{"compound": "FeCoPdNi", "space_group": "#99", "method": "r2SCAN meta-GGA", "magnetic moment per atom [μB/atom]": 1.49, "expt.": "Fe0.25Co0.25Ni0.25Pd0.25 (alloy, Fm-3m): saturation moment per atom 1.478 μB (magnetization isotherm at 50 K)"}
{"compound": "Fr2Ni3S4", "space_group": "#69", "system": "(110) surface, 5.1 Å thick film", "method": "DFT (PBEsol)", "magnetic moment per atom [μB/atom]": 0.22}
{"compound": "ScCo2", "space_group": "#194", "system": "(10-10) surface, 8.2 Å thick film", "method": "r2SCAN+rVV10", "magnetic moment per atom [μB/atom]": 0.89}
{"compound": "Fe3Ni5", "space_group": "R3m", "system": "(11-20) surface, 4.9 Å film", "method": "DFT (PBEsol)", "magnetic moment per atom [μB/atom]": 1.48}
{"compound": "neptunium monosulfide", "space_group": "#225", "system": "(001) surface, 5.4 Å thick film", "method": "DFT (PBEsol)", "magnetic moment per atom [μB/atom]": 2.08}
{"compound": "Mn2Ge", "space_group": "#194", "system": "(10-10) surface, 14.2 Å thick film", "method": "DFT (PBEsol)", "magnetic moment per atom [μB/atom]": 1.52}
{"compound": "Ta2MnRu", "space_group": "#123", "system": "(110) surface, 4.3 Å thick film", "method": "r2SCAN meta-GGA", "magnetic moment per atom [μB/atom]": 0.31}
{"compound": "TiAu3Zn2", "space_group": "#123", "system": "(110) surface, 6.5 Å thick film", "method": "HSE06 hybrid DFT", "magnetic moment per atom [μB/atom]": 0.24}
{"compound": "YFeF6", "space_group": "#12", "system": "(100) surface, 13.1 Å thick film", "method": "HISS", "magnetic moment per atom [μB/atom]": 0.62}
{"compound": "Zr2Ti2CrN5", "space_group": "#107", "system": "(110) surface, 6.6 Å thick film", "method": "HSE06 hybrid DFT", "remark": "not the ground state", "magnetic moment per atom [μB/atom]": 0.32}
{"compound": "Ti5VIr6", "space_group": "Immm", "system": "(001) surface, 12.1 Å film", "method": "r2SCAN meta-GGA", "magnetic moment per atom [μB/atom]": 0.19}
{"compound": "Co2Pd3Ni", "space_group": "#156", "system": "(11-20) surface, 3.9 Å thick film", "method": "HSE06 hybrid DFT", "magnetic moment per atom [μB/atom]": 1.03}
{"compound": "PaCl4", "system": "(001) film, about 8 Å thick, with F for the outermost Cl", "method": "DFT (PBEsol)", "magnetic moment per atom [μB/atom]": 0.20}
{"compound": "KMnF6", "space_group": "#166", "method": "DFT (PBEsol)", "magnetic moment per atom [μB/atom]": 0.25}
{"compound": "UHg2", "space_group": "#191", "system": "(11-20) surface, 10.1 Å thick film", "method": "MS-B86bl", "magnetic moment per atom [μB/atom]": 1.11}
{"compound": "TiVO4", "space_group": "#109", "system": "(100) surface, 9.7 Å thick film", "method": "TM", "magnetic moment per atom [μB/atom]": 0.17}
{"compound": "Fe2NiAs", "space_group": "#139", "system": "(100) surface, 3.5 Å thick film", "method": "DFT (PBEsol)", "magnetic moment per atom [μB/atom]": 1.48}
{"compound": "RbVBr3", "system": "(10-10)-oriented film, t ≈ 13 Å, outermost Rb atoms replaced with Cs", "method": "DFT (PBEsol)", "magnetic moment per atom [μB/atom]": 0.60}
{"compound": "PrCo2B2", "space_group": "#139", "method": "PBEsol+SOC", "magnetic moment per atom [μB/atom]": 0.35, "expt.": "saturation moment per atom 0.6 μB"}
{"compound": "Cs2NpBr6", "space_group": "Fm-3m", "system": "(111) surface, 6.3 Å film", "method": "DFT (PBEsol)", "magnetic moment per atom [μB/atom]": 0.33}
{"compound": "Co2Pt3Ni4", "space_group": "#12", "system": "(100) surface, 10.4 Å thick film", "method": "HSE06 hybrid DFT", "magnetic moment per atom [μB/atom]": 1.01}
{"compound": "Hf2Ni2Ga", "system": "(101) film, about 12 Å thick (on the ordered crystal's own axes), with Fe for the outermost Ni", "method": "HSE06 hybrid DFT", "magnetic moment per atom [μB/atom]": 0.10}
{"compound": "Pt4NiAg", "space_group": "P4/mmm", "system": "(110) surface, 7.8 Å film", "method": "HSE03", "magnetic moment per atom [μB/atom]": 0.34}
{"compound": "SrCoSeO6", "space_group": "#149", "system": "(11-20) surface, 7.3 Å thick film", "method": "HISS", "magnetic moment per atom [μB/atom]": 0.26}